{"formula": "NaAg3HfTe4", "sg": "P-43m", "xc": "DFT-r2SCAN", "remark": "without LO-TO splitting", "highest optical phonon frequency at Γ [1/cm]": 199}
{"formula": "scheelite-type NaO4I", "case": "+1% biaxial strain in the (001) plane", "xc": "DFT-PBEsol", "remark": "without LO-TO splitting", "highest optical phonon frequency at Γ [1/cm]": 810, "experimental value": "unstrained NaO4I (I41/a): highest zone-centre phonon 847.3 cm⁻¹ (powder, 293 K, Raman)"}
{"formula": "triclinic C4H5N3Se5", "sg": "P-1, No. 2", "xc": "rVV10", "remark": "without LO-TO splitting", "highest optical phonon frequency at Γ [1/cm]": 3354}
{"formula": "orthorhombic Ti4SnN2", "sg": "Cmcm, No. 63", "xc": "PET-OMAD-S (machine-learned potential)", "remark": "without LO-TO splitting", "highest optical phonon frequency at Γ [1/cm]": 551}
{"formula": "monoclinic MnGe7SeTe7", "sg": "Cm, No. 8", "xc": "PET-OMat-S (machine-learned potential)", "remark": "without LO-TO splitting", "highest optical phonon frequency at Γ [1/cm]": 178}
{"formula": "tetragonal ScPt6Cd", "sg": "P4/mmm, No. 123", "xc": "DFT-PBEsol", "remark": "without LO-TO splitting", "highest optical phonon frequency at Γ [1/cm]": 256}
{"formula": "tetragonal CHN", "case": "at 0.5 GPa", "xc": "HSE06+D3", "remark": "without LO-TO splitting", "highest optical phonon frequency at Γ [1/cm]": 3206}
{"formula": "orthorhombic Cu2SnTe3", "sg": "Cmc21, No. 36", "xc": "PET-MAD-S 1.6 (machine-learned potential)", "remark": "without LO-TO splitting", "highest optical phonon frequency at Γ [1/cm]": 182}
{"formula": "monoclinic Ba4NiP", "sg": "P2/m, No. 10", "xc": "PET-OMat-S (machine-learned potential)", "remark": "without LO-TO splitting", "highest optical phonon frequency at Γ [1/cm]": 206}
{"formula": "V4C2SnPb", "sg": "P-6m2", "xc": "DFT-HSE06", "remark": "without LO-TO splitting", "highest optical phonon frequency at Γ [1/cm]": 697}
{"formula": "tetragonal Au2NiSn", "sg": "P4/mmm, No. 123", "xc": "DFT (LDA)", "remark": "without LO-TO splitting", "highest optical phonon frequency at Γ [1/cm]": 185}
{"formula": "rhombohedral BaP2HfO6", "sg": "R-3, No. 148", "xc": "DFT-PBEsol", "remark": "without LO-TO splitting", "highest optical phonon frequency at Γ [1/cm]": 965}
{"formula": "rhombohedral Hg3Al2Se6", "sg": "R3, No. 146", "xc": "MACE-MPA-0 (machine-learned potential)", "remark": "without LO-TO splitting", "highest optical phonon frequency at Γ [1/cm]": 339}
{"formula": "tetragonal ordered Pt2CdIn0.5Ga0.5", "sg": "P4/mmm, No. 123", "xc": "PET-MAD-S 1.6 (machine-learned potential)", "remark": "without LO-TO splitting", "highest optical phonon frequency at Γ [1/cm]": 203}
{"formula": "hexagonal AsSeF", "sg": "P63mc, No. 186", "xc": "DFT-PBEsol", "remark": "without LO-TO splitting", "highest optical phonon frequency at Γ [1/cm]": 330}
{"formula": "tetragonal Y2S2Te", "sg": "I4/mmm, No. 139", "xc": "DFT-PBEsol", "remark": "without LO-TO splitting", "highest optical phonon frequency at Γ [1/cm]": 339}